Simulation summary

We ran DFT (r2SCAN) on hexagonal ThMnCo4 (P-6m2, hexagonal) and found that its volume is 15 A^3/atom.

When orthorhombic KNaP3 (Fmmm, orthorhombic) is calculated with r2SCAN+rVV10, the volume is 24 A^3/atom.

When rhombohedral NaVBr3 (R3c, rhombohedral) is calculated with r2SCAN+U+rVV10, the volume is 26 A^3/atom.

When triclinic ZnMnSbF7 (P1, triclinic) is calculated with r2SCAN+rVV10, the volume is 13 A^3/atom.

When TaW2 (Fmmm) is calculated with DFT (r2SCAN), the volume is 16 A^3/atom.

We ran DFT-PBE on monoclinic Tl4ZrS4 (Cc, monoclinic) and found that its volume is 33 A^3/atom. In experiments on Tl4ZrS4 (P-1), the volume is 26.31 Å³/atom (296 K, diffraction).

When Mg2In2Se5 (Imm2) is calculated with r2SCAN+rVV10, the volume is 28 A^3/atom.

We ran r2SCAN+U on triclinic HgVF6 (P-1, triclinic) and found that its volume is 14 A^3/atom.

We ran DFT (r2SCAN) on trigonal YCo4Cu (P-3m1, trigonal) and found that its volume is 14 A^3/atom.

When cubic MnFe2As (Fm-3m, cubic) is calculated with DFT-PBE, the volume is 12 A^3/atom.

When rhombohedral CsMnVO4 (R-3m, rhombohedral) is calculated with PBE+U, the volume is 21 A^3/atom.

When rhombohedral Cs2AuI (R-3m, rhombohedral) is calculated with DFT-PBE, the volume is 56 A^3/atom.

When monoclinic CuMn2F6 (C2, monoclinic) is calculated with DFT (r2SCAN), the volume is 12 A^3/atom.

When monoclinic NaCrTiO4 (P21/m, monoclinic) is calculated with DFT (LDA), the volume is 11 A^3/atom.

We ran DFT (r2SCAN) on K2ZnPdF6 (Fm-3m) and found that its volume is 14 A^3/atom.

When tetragonal Li2BaO(O2) (P4/mmm, tetragonal) is calculated with DFT (r2SCAN), the volume is 13 A^3/atom.

When PbLuAgF6 (Imm2) is calculated with hybrid DFT (HSE06), the volume is 15 A^3/atom.

We ran r2SCAN+rVV10 on monoclinic NbWO5Cl (P21, monoclinic) and found that its volume is 16 A^3/atom.

We ran DFT (r2SCAN) on melilite-type Ba2CoGe2O7 and found that its volume is 16 A^3/atom. In the lab, Ba2CoGe2O7 (P-421m) shows a volume of 16.32 Å³/atom (300 K, diffraction).

We ran DFT (r2SCAN) on monoclinic Sr2PCl (C2/m, monoclinic) and found that its volume is 30 A^3/atom.

We ran DFT (r2SCAN) on tetragonal BaNiSiP2 (I-4m2, tetragonal) and found that its volume is 19 A^3/atom.

When tetragonal La5Ni8Cu4 (I-4m2, tetragonal) is calculated with DFT (r2SCAN), the volume is 17 A^3/atom.

We ran r2SCAN+rVV10 on Cs2LiGdCl6 (Fm-3m) and found that its volume is 28 A^3/atom.

When tetragonal Th3Sn2C (P4/mbm, tetragonal) (no spin) is calculated with DFT (r2SCAN), the volume is 26 A^3/atom.